Task: estimate the DFT-PBEsol result for tetragonal Au₂CuIn (space group #139) (remark: without LO-TO splitting).
Answer: top zone-centre optical mode 163 cm⁻¹

Q: What does DFT-PBEsol give for triclinic Ag₂Zn₂AlGaS₆ (space group #1) (remark: without LO-TO splitting)?
A: The top zone-centre optical mode is 465 cm⁻¹.

Task: estimate the DFT-PBEsol result for CsCl-type CoAl (remark: without LO-TO splitting).
Answer: top zone-centre optical mode 340 cm⁻¹

Q: What does DFT-r2SCAN give for triclinic Cs₂ScInI₄Br₂ (space group #2) (remark: without LO-TO splitting)?
A: The top zone-centre optical mode is 234 cm⁻¹.

Task: estimate the DFT-r2SCAN result for tetragonal TiZrSn₂Bi₂ (space group #99) (remark: without LO-TO splitting).
Answer: top zone-centre optical mode 212 cm⁻¹

Task: estimate the PET-OMAD-S (machine-learned potential) result for monoclinic Ta₃MoAs₄ (space group #5) (remark: without LO-TO splitting).
Answer: top zone-centre optical mode 282 cm⁻¹

Q: What does DFT (LDA) give for triclinic As₃P (space group #2) (remark: without LO-TO splitting)?
A: The top zone-centre optical mode is 327 cm⁻¹.

Task: estimate the DFT-PBEsol result for tetragonal InAl₂P₂As (space group #119) (-3.6% uniaxial strain parallel to [110]) (remark: without LO-TO splitting).
Answer: top zone-centre optical mode 427 cm⁻¹

Task: estimate the DFT-PBEsol result for cubic Nb₃Sb (space group #223) (at 8 GPa) (remark: without LO-TO splitting).
Answer: top zone-centre optical mode 269 cm⁻¹
Experimentally, Nb3Sb (Pm-3n) at ambient pressure has a highest zone-centre phonon of 257 cm⁻¹ (single crystal, 283 K, Raman scattering).

Q: What does DFT-r2SCAN give for trigonal Sn₂PbSi (space group #156) (remark: without LO-TO splitting)?
A: The top zone-centre optical mode is 404 cm⁻¹.

Task: estimate the DFT-r2SCAN result for rhombohedral CdHgZn₂O₄ (space group #160) (remark: without LO-TO splitting).
Answer: top zone-centre optical mode 577 cm⁻¹

Q: What does MACE-MPA-0 (machine-learned potential) give for rhombohedral GeSn₈C (space group #160) (remark: without LO-TO splitting)?
A: The top zone-centre optical mode is 424 cm⁻¹.

Q: What does DFT-PBEsol give for trigonal Ga₃AlAsSb₃ (space group #156) (uniaxially strained by -3% along [112̄0], zero transverse strain) (remark: without LO-TO splitting)?
A: The top zone-centre optical mode is 336 cm⁻¹.

Q: What does DFT-HSE06 give for tetragonal LaPt₂Mg₂ (space group #123) (remark: without LO-TO splitting)?
A: The top zone-centre optical mode is 340 cm⁻¹.

Q: What does DFT-PBEsol give for tetragonal YCu₃P (space group #107) (remark: without LO-TO splitting)?
A: The top zone-centre optical mode is 355 cm⁻¹.

Q: What does PET-OMat-S (machine-learned potential) give for monoclinic Y₂Se₃ (space group #12) (-3% (001) biaxial strain) (remark: without LO-TO splitting)?
A: The top zone-centre optical mode is 226 cm⁻¹.